DFT results

monoclinic HgSb2SeSCl2 in Cm, no. 8, -1% biaxial strain in the (100) plane | DFT-HSE06 | computed Eg^dir: 1.894 eV
orthorhombic carbon dioxide in Pbcn, no. 60, at 4 GPa | HSE06+D3 | computed Eg^dir: 8.580 eV
CuAu-ordered CuInS2 in P-4m2, -1.6% biaxial strain in the (001) plane | evGW0@r2SCAN | computed Eg^dir: 0.613 eV | median optical transition energy: 5.043 eV; vs observed: unstrained CuInS2 (I-42d): band gap = 1.5 eV (optical absorption and thermoreflectance)
tetragonal RbKCdO2 in I4mm, no. 107, -1.5% biaxial strain in the (001) plane | DFT-r2SCAN | computed Eg^dir: 1.987 eV
monoclinic C6H18SSi2 in C2/c, no. 15 | DSH | computed Eg^dir: 8.030 eV
monoclinic SnPtS4 in P2/m, no. 10 | SCAN | computed Eg^dir: 1.695 eV
CaCdC2O6 in R-3 | DFT-HSE06 | computed Eg^dir: 6.368 eV | harmonic mean of the directional hole effective masses: 2.008 m0
triclinic Sn2SiGe3Se12 in P1, no. 1 | DFT-HSE06 | computed Eg^dir: 2.150 eV